Computed values

CaLaNi₂O₆ (Fm3̄m, #225)
functional: PBE+U
remark: doubtful
DOS within ~0.2 eV of E_F: 0.327 states/eV per atom
electron spin polarization in an energy window around E_F: 86.15 %

CsCl-type PdIn, -1% uniaxial strain along [110]
functional: PBEsol
DOS within ~0.2 eV of E_F: 0.345 states/eV per atom
Fermi velocity averaged over the Fermi surface: 10.49 10⁵ m/s
strain energy per atom: 0.706 meV atom⁻¹
uniaxial stress σ (positive in tension): -1.136 GPa

TiMo3N4 (P2/m), -1.6% biaxial strain in the (100) plane
functional: PBEsol
DOS within ~0.2 eV of E_F: 0.411 states/eV per atom
strain energy per atom: 12.28 meV atom⁻¹
mean in-plane stress σ_∥ (positive = tensile): -12.71 GPa

Ag₃Cu₃Sn₂ (Pm, #6)
functional: PW91
DOS within ~0.2 eV of E_F: 0.287 states/eV per atom

MgAgZnSi (F4̄3m, #216)
functional: optB88-vdW
DOS within ~0.2 eV of E_F: 0.452 states/eV per atom
Fermi velocity averaged over the Fermi surface: 9.374 10⁵ m/s

CoZnTe₂ (R3m, #160), -1.5% uniaxial strain along [1-100]
functional: PBE
DOS within ~0.2 eV of E_F: 0.490 states/eV per atom
Fermi velocity averaged over the Fermi surface: 3.798 10⁵ m/s
electron spin polarization in an energy window around E_F: -6.57 %
maximum local spin moment: 1.708 μB

Ca₂AgSn (Amm2, #38)
functional: r2SCAN
DOS within ~0.2 eV of E_F: 0.412 states/eV per atom
Fermi velocity averaged over the Fermi surface: 4.744 10⁵ m/s

Bi2RuFeO6 (R3), +1% biaxial strain in the (0001) plane
functional: PBEsol
remark: doubtful
DOS within ~0.2 eV of E_F: 0.667 states/eV per atom
electron spin polarization in an energy window around E_F: 20.15 %

YIn3Te4 (I422)
functional: r2SCAN+rVV10
DOS within ~0.2 eV of E_F: 0.397 states/eV per atom

VGeSi (F222, #22), +0.8% biaxial strain in the (010) plane
functional: revPBE
DOS within ~0.2 eV of E_F: 0.645 states/eV per atom

La₃YN (Pm3̄m, #221)
functional: PBEsol
DOS within ~0.2 eV of E_F: 1.043 states/eV per atom
shear modulus (VRH average): 29.94 GPa
VRH Young's modulus: 76.24 GPa
stiffness matrix element C11: 90.06 GPa
stiffness matrix element C12: 38.94 GPa
stiffness matrix element C44: 33.28 GPa

RuIrNiSi₆ (P3m1, #156)
functional: PBE
DOS within ~0.2 eV of E_F: 0.380 states/eV per atom

Ag₂Cu₃InSn₂ (Pm, #6), +2% biaxial strain in the (100) plane, other dimensions held
functional: vdW-DF-cx
DOS within ~0.2 eV of E_F: 0.347 states/eV per atom

SnReS₂Se₂ (P3m1, #156)
functional: r2SCAN+rVV10
DOS within ~0.2 eV of E_F: 0.352 states/eV per atom

ZrWSi4 (F222), on the lattice of TiWSi4
functional: LDA
DOS within ~0.2 eV of E_F: 0.293 states/eV per atom

CaF2-type CoSi₂, +1% biaxial strain in the (001) plane
functional: r2SCAN
DOS within ~0.2 eV of E_F: 0.324 states/eV per atom
Fermi velocity averaged over the Fermi surface: 7.871 10⁵ m/s

AlCNi3 (Pm-3m)
functional: PBE
DOS within ~0.2 eV of E_F: 0.410 states/eV per atom

In₂AgZn (Fm3̄m, #225), on the lattice of Mg2AgZn
functional: RPBE
DOS within ~0.2 eV of E_F: 0.415 states/eV per atom
Fermi velocity averaged over the Fermi surface: 13.50 10⁵ m/s

Pt₃SSe₅ (P3m1, #156), -2% biaxial strain in the (0001) plane
functional: PBE+D3(BJ)
DOS within ~0.2 eV of E_F: 0.221 states/eV per atom
strain energy per atom: 9.465 meV atom⁻¹
mean in-plane stress σ_∥ (positive = tensile): -3.919 GPa

ordered Sn₀.₅Si₀.₅C (R3m, #160)
functional: rVV10
DOS within ~0.2 eV of E_F: 0.089 states/eV per atom

cubic SrRuO3 (Pm-3m)
functional: PBE
remark: doubtful
DOS within ~0.2 eV of E_F: 0.548 states/eV per atom
maximum local spin moment: 1.014 μB
measured: SrRuO3 (perovskite, Pnma): ordered moment 1.4 μB (for Ru, neutron diffraction)

δ′-NbN (P63/mmc), +1% uniaxial strain along [0001]
functional: r2SCAN
DOS within ~0.2 eV of E_F: 0.180 states/eV per atom
Fermi velocity averaged over the Fermi surface: 4.170 10⁵ m/s
strain energy per atom: 1.811 meV atom⁻¹
uniaxial stress σ (positive in tension): 5.681 GPa

ordered Sn₀.₅Ge₀.₁₂₅Si₀.₃₇₅ (Pm, #6), -3% uniaxial strain along [010]
functional: PBE
DOS within ~0.2 eV of E_F: 0.097 states/eV per atom
strain energy per atom: 6.014 meV atom⁻¹
uniaxial stress σ (positive in tension): -2.170 GPa

HfW₄C₅ (R3̄m, #166)
functional: PBEsol
remark: doubtful
DOS within ~0.2 eV of E_F: 0.419 states/eV per atom

AgSn (P4/mmm)
functional: PBE
DOS within ~0.2 eV of E_F: 0.386 states/eV per atom
Fermi velocity averaged over the Fermi surface: 11.50 10⁵ m/s

WMoN2 (P-3m1), +2.25% shear strain between [1-100] and [0001]
functional: PBEsol+SOC
DOS within ~0.2 eV of E_F: 0.439 states/eV per atom
Fermi velocity averaged over the Fermi surface: 7.188 10⁵ m/s

RuNiGe₄ (R3̄m, #166), +2% uniaxial strain along [11-20]
functional: PBE
DOS within ~0.2 eV of E_F: 0.483 states/eV per atom
strain energy per atom: 1.079 meV atom⁻¹
uniaxial stress σ (positive in tension): 0.996 GPa

CoFe (I4₁/amd, #141)
functional: PBEsol
DOS within ~0.2 eV of E_F: 1.183 states/eV per atom
Fermi velocity averaged over the Fermi surface: 2.476 10⁵ m/s
electron spin polarization in an energy window around E_F: -39.61 %
maximum local spin moment: 2.438 μB
orientationally averaged unscreened plasma frequency: 5.928 eV
intraband plasma energy for polarisation parallel to the basal plane: 5.997 eV
measured: CoFe (Pm-3m): ordered moment 2.9 μB (for Fe)

BiFeO3 (R3c), spins ferromagnetic
functional: r2SCAN
DOS within ~0.2 eV of E_F: 0.281 states/eV per atom
electron spin polarization in an energy window around E_F: -24.27 %
maximum local spin moment: 4.041 μB
measured: BiFeO3 (rhombohedrally distorted perovskite, R3c): ordered moment 4.11 μB (single crystal, for Fe)

TiVSi₄ (F222, #22), -1% biaxial strain in the (100) plane
functional: PBEsol
DOS within ~0.2 eV of E_F: 0.308 states/eV per atom
strain energy per atom: 3.460 meV atom⁻¹
mean in-plane stress σ_∥ (positive = tensile): -4.409 GPa

Hg2AsI (R3m), -0.8% biaxial strain in the (0001) plane
functional: PBEsol
DOS within ~0.2 eV of E_F: 0.098 states/eV per atom
strain energy per atom: 1.233 meV atom⁻¹
mean in-plane stress σ_∥ (positive = tensile): -0.734 GPa

TaN (P63/mmc), on the lattice of MoN
functional: WC
DOS within ~0.2 eV of E_F: 0.274 states/eV per atom